Calculated properties

According to DFT (r2SCAN), Pb substituting for In (site 2 of 2) in monoclinic indium gallium aluminum nitride (InGaAlN3) (space group Cm, #8) (site fraction 1/4) has a calculated widest gap near the Fermi level of 0.811 eV and a calculated gap between filled and empty levels of 0.000 eV.

At the SevenNet-l3i5 (machine-learned potential) level, a neutral C vacancy in tetragonal SiC (silicon carbide) (space group I4/mmm, #139) ((001) biaxial strain ε = +2%, 32-atom cell, Si-rich limit) shows a defect formation energy of 0.52 eV.

According to MACE-MPA-0 (machine-learned potential), the (10-10) trigonal C1 N2 Nb2 Ti1 surface (space group P-3m1, #164) (5.4 Å thin film) has a surface energy of 2.34 J/m2.

According to HSE06@PBE, the (010) monoclinic Al2 As1 Ga2 P2 Sb1 surface (space group Cm, #8) (4.0 Å thin film) has a calculated smallest direct gap of 2.529 eV.

At the HSE06@PBE level, the (001) cubic O1 S1 Sn1 surface (space group P2_13, #198) (11.5 Å thin film) shows a calculated smallest direct gap of 2.051 eV.

At the PBE+D3(BJ) level, an ultrathin sheet of monoclinic tin platinum sulfide (SnPtS4) (space group C2/m, #12) (number of layers: 1) shows a mean electron mass of 0.53 m_e.

At the DFT (PBEsol) level, the (11-20) trigonal As1 I1 Mg2 surface (space group P3m1, #156) (4.1 Å thin film) shows a mean distance to the nearest neighbour of 2.721 Å, a distance between the film's outermost nuclei of 2.557 Å and a shortest distance between two atoms of 2.603 Å.

According to DFT (PBEsol), a (010) thin film of palladium phosphide (Pd3P) (thickness ~7 Å, Sc replacing the outermost Pd atoms) has a work function of 3.00 eV.

At the DFT (PBE) level, a neutral Al antisite on the Sc site in C15 ScAl2 (24-site supercell) shows a density of states within about 0.4 eV of the Fermi level of 0.513 states/eV per atom.

According to HSEsol, a (010) thin film of AuSe (gold monoselenide) (thickness ~8 Å, Ag replacing the outermost Au atoms) has a calculated smallest direct gap of 0.694 eV.

At the MACE-MPA-0+D3(BJ) (machine-learned potential) level, ferroelectric lithium niobate shows a bulk modulus of 103 GPa. Experiment gives it a bulk modulus of 114.9 GPa (trigonal, single crystal, 293 K, Hill average of single-crystal constants, adiabatic, resonance).

According to DFT (PBE), hexagonal TiO2 (titanium dioxide) (space group P6_222, #180) (remark: doubtful: it includes the strain energy of another functional's geometry) has an energy of formation of -2.98 eV/atom. Experiment gives TiO2 (phase not stated) a formation enthalpy of -3.264 eV/atom (298 K).

According to DFT (PBE), the (110) face of orthorhombic TaMo2 intermetallic (space group Fmmm, #69) (3.9 Å thin film) has a density of states within about 0.2 eV of the Fermi level of 1.256 states/eV per atom.

At the PBEsol+D3(BJ) level, the (10-10) surface of wurtzite ZnO (space group P63mc) (11.2 Å film) shows an electron affinity of 4.66 eV. Measurements on it find an electron affinity of 4.6 eV ((10-10) face).

At the DFT (LDA) level, the (100) rutile vanadium dioxide surface (space group P4_2/mnm, #136) (9.1 Å thin film) shows a surface energy of 1.01 J/m2.

According to DFT (LDA), the (110) rock-salt sodium hydride surface (8.5 Å thin film) has a calculated smallest direct gap of 3.392 eV.